We ran r2SCAN+SOC on SrPt3P (space group No. 107) and found that its cell volume per atom is 18.2 Å^3/atom.
When Sr2PtPd (space group No. 225) is calculated with PBEsol, the cell volume per atom is 23.9 Å^3/atom.
We ran LDA on κ-Co3AlC and found that its cell volume per atom is 9.8 Å^3/atom.
We ran r2SCAN+D3(BJ) on KTe (dipotassium ditelluride) (space group No. 55) (-2.4% (001) biaxial strain) and found that its cell volume per atom is 33.4 Å^3/atom. Experimentally, unstrained KTe (P63/mmc) has a volume of 42.70 Å³/atom (diffraction).